When hexagonal Si2W ((0001) in-plane biaxial strain of -2.4%) is calculated with DFT-HSE06, the computed minimum direct energy gap is 1.151 eV.
We ran HSE06@PBE on Al2AsSb in R3m (+2.4% biaxial strain in (10-10), no Poisson relaxation) and found that its computed minimum direct energy gap is 0.658 eV.
We ran PBE0 on As2Cd2O7 in C2/m (same cell size and shape as Mg2As2O7) and found that its computed minimum direct energy gap is 5.166 eV.
When AsNaSe2 in R-3m (same cell size and shape as AgAsSe2) is calculated with DFT-r2SCAN, the computed minimum direct energy gap is 1.426 eV. Experiment gives unstrained AsNaSe2 (gamma, monoclinic Pc) a band gap of 1.87 eV (powder, 300 K, diffuse reflectance).
We ran GW (G₀W₀@PBE) on AlGaSb2 in P3m1 and found that its computed minimum direct energy gap is 0.789 eV.
When AgCuCl2 in P3m1 (+2.4% biaxial strain in the (0001) plane, other dimensions held) is calculated with GFN1-xTB (tight binding), the computed minimum direct energy gap is 1.712 eV.
When Se2Sn in Ibam is calculated with HSE06@PBE (remark: doubtful: the k-points may have missed a band edge, or a crossing of bands), the computed minimum direct energy gap is 2.364 eV. In the lab, Se2Sn (CdI2 type, P-3m1) shows a smallest direct gap of 1.62 eV (single crystal, 300 K, forbidden direct transitions, optical absorption edge).
We ran DFT (LDA) on wurtzite MgO in P63mc ((11-20) in-plane biaxial strain of +1%) and found that its computed minimum direct energy gap is 3.364 eV. Experimentally, unstrained MgO (Fm-3m) has a band gap of 7.8 eV (direct).